{"formula": "Mg3MoO6", "sg": "R3", "case": "neutral Mo vacancy, 70-atom cell", "xc": "DD-RSH-CAM", "computed energy separation between the highest filled and lowest empty states [eV]": 4.043, "total spin magnetic moment of the cell [μ_B]": 6, "maximum spin magnetic moment on a single atom [μ_B]": 0.861}
{"formula": "MgCd2Hg2Te5", "sg": "Cm", "case": "Zn substituting for Cd (site 2 of 2), 1 in 6", "xc": "DFT (LDA)", "computed energy separation between the highest filled and lowest empty states [eV]": 0.000}
{"formula": "copper metasilicate", "sg": "Pmma", "xc": "hybrid DFT (HSE06)", "remark": "not the ground state", "computed energy separation between the highest filled and lowest empty states [eV]": 3.791, "maximum spin magnetic moment on a single atom [μ_B]": 0.751}
{"formula": "ScYN2", "sg": "P2/m", "xc": "WC", "computed energy separation between the highest filled and lowest empty states [eV]": 0.000}
{"formula": "NaUO3", "sg": "Pnma", "observed": "ordered moment 0.2 μB (for U, roughly, at a low temperature, by neutron diffraction, on a powder)", "xc": "hybrid DFT (HSE06)", "computed energy separation between the highest filled and lowest empty states [eV]": 3.424, "maximum spin magnetic moment on a single atom [μ_B]": 0.871}
{"formula": "ordered ZnSnAs0.5Sb1.5", "sg": "C2", "case": "point defect Bi(Sb) (site 1 of 2), 1 in 12", "xc": "DFT (r2SCAN)", "computed energy separation between the highest filled and lowest empty states [eV]": 0.000}
{"formula": "chalcopyrite zinc silicon arsenide", "case": "point defect Ir(Si), 1 in 8", "xc": "HSE12", "computed energy separation between the highest filled and lowest empty states [eV]": 0.000}
{"formula": "Ba2Se3", "sg": "I41md", "case": "point defect As(Se) (5-fold site), 1 in 18", "xc": "SOGGA", "computed energy separation between the highest filled and lowest empty states [eV]": 0.050}
{"formula": "AgInSe2", "sg": "R-3m", "case": "Co substituting for In, 1 in 7", "xc": "DFT (r2SCAN)", "computed energy separation between the highest filled and lowest empty states [eV]": 0.061}
{"formula": "ordered In0.75Ga0.25Te0.5Se0.5", "sg": "P3m1", "case": "neutral point defect V(Se) (site 1 of 4), 48-atom cell", "xc": "rVV10", "computed energy separation between the highest filled and lowest empty states [eV]": 0.039}
{"formula": "ordered In0.875Al0.125As0.375Sb0.625", "sg": "P3m1", "case": "neutral point defect Sb(i), 48-atom cell", "xc": "DFT (PBEsol)", "computed energy separation between the highest filled and lowest empty states [eV]": 0.000}
{"formula": "strontium digermanide", "sg": "R-3m", "xc": "WC", "computed energy separation between the highest filled and lowest empty states [eV]": 0.000}
{"formula": "Cs2H2Hg3OI8", "sg": "P1", "case": "point defect Ga(Hg) (4-fold site), 1 in 6", "xc": "hybrid DFT (HSE06)", "computed energy separation between the highest filled and lowest empty states [eV]": 0.000}
{"formula": "molybdenum(VI) oxide-II", "sg": "P21/m", "case": "point defect P(Mo), 25% P", "xc": "hybrid DFT (HSE06)", "computed energy separation between the highest filled and lowest empty states [eV]": 2.364, "total spin magnetic moment of the cell [μ_B]": 1, "maximum spin magnetic moment on a single atom [μ_B]": 0.615}
{"formula": "FeTlK2O4", "sg": "I-4", "xc": "DFT (PBEsol)", "remark": "not the ground state", "computed energy separation between the highest filled and lowest empty states [eV]": 0.000}
{"formula": "Ag2SnSe3", "sg": "Fdd2", "case": "Na substituting for Ag (site 1 of 3), 1 in 8", "xc": "HISS", "computed energy separation between the highest filled and lowest empty states [eV]": 0.853}